According to OFR2, TiNb4 [#87] (at p = 6 GPa) has a density of states N(E) averaged over approximately EF ± 0.2 eV of 1.532 states/eV per atom.

At the HSE06+D3 level, CO2 [Pa-3] (at 1 GPa) shows a conduction-band effective mass of 0.70 m_0.

At the r²SCAN level, Ti4InN2S [P-6m2] (-2.4% biaxial strain in the (11-20) plane) shows an a-axis lattice constant of 3.090 Å, a unit-cell edge length c of 12.18 Å, a ρ_calc of 5.923 g cm⁻³, an average nearest-neighbor distance of 2.214 Å, a shortest center-to-vertex distance in the Ti coordination polyhedron of 2.041 Å and a longest Ti bond length in the first coordination shell of 2.130 Å.

At the MACE-MPA-0 (machine-learned potential) level, Hf4NbCN4 [#160] shows a mean atomic volume of 11.7 Å3/atom.

At the PBEsol level, PbWO4 (lead tungstate) [#141] shows a Debye temperature from elastic constants of 201.5 K.

According to r²SCAN, CuCPS [#160] (R3m configuration, 40% heteroatomic pairs) has a computed band gap of 0.63 eV.

At the PBEsol level, Cs6O2ClBr [#65] (at the lattice parameters of Rb6O2ClBr) shows a G_VRH of 6.59 GPa, a VRH Young's modulus of 18.52 GPa, a polycrystalline Poisson's ratio ν (Hill average) of 0.406, a longitudinal sound velocity vl (polycrystalline) of 2.880 km/s and a transverse acoustic velocity vT in polycrystalline form of 1.146 km/s.

According to GAM, In2AlN2As [#156] (+1% isotropic strain within the (0001) plane) has an average in-plane normal stress (+ tensile, − compressive) of 1.435 GPa.

According to r²SCAN, Ba3CaSn2O8 [#164] has a formation energy per atom of -2.53 eV per atom.

According to r2SCAN+SOC, Pd2MnGa [#225] (at the lattice parameters of Co2MnGa) has a net magnetization of 0.99 μB per atom.

According to r²SCAN, KAg3CdC6N6 [#149] (ε_biax = +1.5% in the (0001) plane, all other strains zero) has an average nearest-neighbor distance of 1.492 Å, a shortest center-to-vertex distance in the N coordination polyhedron of 1.166 Å and a longest N bond length in the first coordination shell of 1.166 Å.

According to HISS, UMn2Ge2 [#139] has a net magnetization of 2.25 μB per atom. In the lab, UMn2Ge2 (I4/mmm) shows a net moment of 1.2 μB/atom (roughly, at a low temperature, by pulsed-field magnetisation, on a single crystal).

According to r²SCAN, Ge2Si3 [#74] has an a-axis lattice constant of 3.908 Å, a length of lattice vector b of 3.910 Å, a unit-cell edge length c of 27.56 Å, a ρ_calc of 3.620 g cm⁻³, an average nearest-neighbor distance of 2.377 Å and a shortest center-to-vertex distance in the Si coordination polyhedron of 2.363 Å.

At the PBEsol level, In5NSb4 [Cmmm] shows a mean atomic volume of 24.8 Å3/atom.

According to SevenNet-0 (machine-learned potential), Pt4Co4Al [#139] has a formation energy per atom of -0.25 eV per atom.

At the PBEsol level, Mo3Pt2 [#194] (remark: doubtful: the cell is unstable against strain in DFT) shows a second-order elastic constant C11 of 193.2 GPa, a second-order elastic constant C12 of 257.5 GPa, a second-order elastic constant C13 of 172.6 GPa, a second-order elastic constant C33 of 340.9 GPa and a second-order elastic constant C44 of 33.71 GPa.

According to PET-OMat-S (machine-learned potential), CdLi2SiTe4 [#121] has a G_VRH of 12.96 GPa, a VRH Young's modulus of 33.40 GPa, a second-order elastic constant C11 of 41.39 GPa, a second-order elastic constant C12 of 24.52 GPa, a second-order elastic constant C13 of 18.05 GPa and a second-order elastic constant C33 of 35.52 GPa.

At the PBEsol level, FeAsP [P2/m] shows a Debye temperature from elastic constants of 634.4 K.

According to HSE06, Ta2SnO6 [#12] (-1.6% isotropic strain within the (001) plane) has a computed lowest direct bandgap of 3.692 eV.

At the HSE06 level, BaPb2Te3 [#164] (+1% isotropic strain within the (0001) plane) shows an a-axis lattice constant of 4.776 Å, a unit-cell edge length c of 11.48 Å, a ρ_calc of 6.842 g cm⁻³, an average nearest-neighbor distance of 3.330 Å, a shortest center-to-vertex distance in the Pb coordination polyhedron of 3.301 Å and a longest Pb bond length in the first coordination shell of 3.303 Å.

At the r²SCAN level, RbTe [P-62m] shows a mh* (harmonic average over directions) of 1.386 m_0.

According to r²SCAN, Li10SiP2Se12 [#105] (-0.5% axial strain in the [100] direction) has a conduction-band effective mass of 0.48 m_0.

At the rev-vdW-DF2 level, ReSSe [#8] shows a bulk modulus B of 50 GPa.

According to MACE-MPA-0 (machine-learned potential), Sn2TiPbO6 [#99] (remark: doubtful: it relaxed to a cell whose proportions differ from the given one's by over 8%) has a formation energy per atom of -2.00 eV per atom.